First-principles data

Crystal; Symmetry; System; Functional; Result; experimental value
TiAl₂; Cmcm; -; PBEsol; volume 15.8 Å³ per atom; TiAl2 (Cmmm): volume = 16.09 Å³/atom (diffraction)
AlH₃; R3̄c; at p = 3 GPa; HSE06@PBE; theoretical band gap 3.82 eV; AlH3 (R-3c) at ambient pressure: optical gap = 3.72 eV (powder, UV-vis diffuse reflectance absorption edge)
MgGeAs₂; P3m1; -; PBE; "density of states within about 0.2 eV of the Fermi level 0.255 states/eV per atom; mean Fermi velocity 2.557 10⁵ m/s"; -
ordered Hf₀.₅Ti₀.₅N; P4/nmm; m/n superlattice, m = 2, n = 2; PBEsol; "resistivity from phonons at 300 K (in the basal plane) 23.35 μΩ cm; resistivity from phonons at 300 K (along c) 26.32 μΩ cm; electron-phonon coupling constant λ 1.002; electrons' mean free path at 300 K 3.413 nm"; -
Cd2STe; P-4m2; -; SCAN; volume 29.7 Å³ per atom; -
ordered CdSe₀.₅Te₀.₅; P4̄m2; -; HSE06; theoretical band gap 1.10 eV; -
YAg₂Al; Fm3̄m; -; LDA; volume 18.5 Å³ per atom; -
B3 ZnO; -; +2.25% equibiaxial strain in (001), other strain components zero; optB88-vdW; "energy relative to the unstrained cell 9.559 meV/atom; mean in-plane stress, positive in tension 5.374 GPa"; -
ZrVGe2; P4/mmm; -; PBEsol; formation energy -0.26 eV per atom; -
zinc-blende AlAs; -; at p = 2 GPa; PBEsol on HSE06 bands with spin–orbit coupling; "electron mobility at 300 K (mean over directions) 505.0 cm²/(V s); hole mobility at 300 K (mean over directions) 199.5 cm²/(V s)"; "AlAs (F-43m) at ambient pressure: electron mobility = 280 cm²/(V s) (300 K, Hall mobility, highest experimental value); AlAs (zincblende, F-43m) at ambient pressure: hole mobility = 0.02 m²/(V s) (298 K)"
NaCl-type KH; -; -; HSE06; theoretical band gap 4.54 eV; -
B2 MgAg; Pm-3m; +1.6% biaxial strain in the (110) plane; EAM (force field); "energy relative to the unstrained cell 3.956 meV/atom; mean in-plane stress, positive in tension 1.934 GPa"; -
ZnTe; F4̄3m; -; PBEsol; volume 27.9 Å³ per atom; volume = 28.08 Å³/atom (diffraction)
InAl₂PAs₂; P3m1; -2.25% uniaxial deformation along [11̄00]; HSE06@PBE; theoretical smallest direct gap 1.587 eV; -
Ti₂Ag; I4/mmm; ε_biax = +3% in the (001) plane; r2SCAN; volume 17.4 Å³ per atom; -
rock-salt SrS; -; ε_biax = -1.5% in the (001) plane; PBE; theoretical smallest direct gap 2.810 eV; unstrained SrS (NaCl type, Fm-3m): smallest direct gap = 4.83 eV (single crystal, 2 K, direct gap at X point)